Cs$_5$F$_4$H in I4/m, #87, (110) surface, film 6.7 angstroms in thickness by HSE12s -> electron affinity 0.57 eV
MgSnBi2 in I-42d, (110) surface, 14.2 Å film by HSE06 hybrid DFT -> electron affinity 4.07 eV
CdTe in P4$_2$/mnm, #136, (100) surface, film 11.9 angstroms in thickness by HSE12+SOC -> electron affinity 3.65 eV; vs lab value: CdTe (F-43m): electron affinity 4.28 eV
F$_6$Li$_2$Pt in P4$_2$/mnm, #136, (100) surface, film 7.0 angstroms in thickness by mTASK -> electron affinity 7.80 eV
AgBaLaS$_3$ in P2$_1$/m, #11, (010) surface, film 8.5 angstroms in thickness by r2SCAN meta-GGA -> electron affinity 2.50 eV
K2NiF4-type Ca$_2$O$_4$Si, (001) surface, film 5.8 angstroms in thickness by HSE06 hybrid DFT -> electron affinity 0.79 eV
CaO$_2$ in Pna2$_1$, #33, (100) surface, film 14.0 angstroms in thickness by HSEsol -> electron affinity 1.18 eV
GeHgSe in Pmn2$_1$, #31, (110) surface, film 9.9 angstroms in thickness by HSE06 hybrid DFT -> electron affinity 4.16 eV